HgNa2O2 (I4/mmm, no. 139), point defect Li_Na, on 1 of 10 sublattice sites by HSE06@PBE -> calculated widest gap near the Fermi level 3.171 eV, calculated gap between filled and empty levels 3.171 eV
MoN2Ru (P63/mmc, no. 194), point defect v_N⁰, supercell of 32 atoms by rSCAN -> density of states within about 0.4 eV of the Fermi level 0.664 states/eV per atom
CaO4Zn3 (R3m, no. 160), point defect F_O (site 2 of 4), 25% F-doped by LDA (remark: doubtful) -> net spin moment of the cell 0.000 μB, largest spin moment on one atom 0.000 μB
(10-10) AlCu2InO4 surface (P-3m1, no. 164), 5.3-Å-thick slab by r²SCAN -> mean distance to the nearest neighbour 1.866 Å, distance between the film's outermost nuclei 4.849 Å, shortest distance between two atoms 1.829 Å
(100) CGeSi4 surface (Imm2, no. 44), 7.2-Å-thick slab by PBE (remark: doubtful: it includes the strain energy of another functional's geometry) -> surface energy 1.05 J/m2
AlHf2ORbS5 (Amm2, no. 38) by PBE -> mean distance from S to its nearest neighbour 2.380 Å
FeMnNi6 (P4/mmm, no. 123), point defect Li_Ni (next to 4 Mn and 8 Ni), 16.7% Li-doped, under -2% (001) epitaxial strain by vdW-DF -> density of states within about 0.4 eV of the Fermi level 0.842 states/eV per atom, spin polarisation near the Fermi level -39.53 %, net spin moment of the cell 9.237 μB, largest spin moment on one atom 3.570 μB
2H-WS2 (P63/mmc), sheet, 2 layers by r²SCAN+rVV10 -> calculated band gap 1.56 eV; vs measured: WS2 (P63/mmc): band gap = 1.82 eV (film, 2 layers)
Pt4S8SeSn4Te7 (P3m1, no. 156) by PBE+D3(BJ) -> density of states within about 0.4 eV of the Fermi level 0.364 states/eV per atom, energy of mixing from SnPtS2Se2 and SnPtS2Te2 in the P3m1 structure 15.90 meV/atom
stishovite (O2Si), point defect v_Si⁰, in the oxygen-rich limit, using a cell of 24 atoms by LDA (remark: doubtful) -> defect formation energy 5.34 eV
(11-20) InO3Sc surface (R3c, no. 161), 5.5-Å-thick slab by PBE -> surface energy 1.21 J/m2
HfO4Zr (C2/m, no. 12) by PBE -> volume 11.0 Å³/atom
Ge4SeSnTe4 (R3m, no. 160) by HSE06 -> calculated smallest direct gap 0.686 eV
(10-10) Co2Rh surface (P-3m1, no. 164), 6.8-Å-thick slab by PBEsol -> work function 4.41 eV
(110) Fe2MnNi3 surface (Pmmm, no. 47), 6.1-Å-thick slab by PBEsol -> surface energy 2.43 J/m2
(001) Mo2W surface (Fmmm, no. 69), 19.9-Å-thick slab by PBE -> density of states within about 0.2 eV of the Fermi level 0.713 states/eV per atom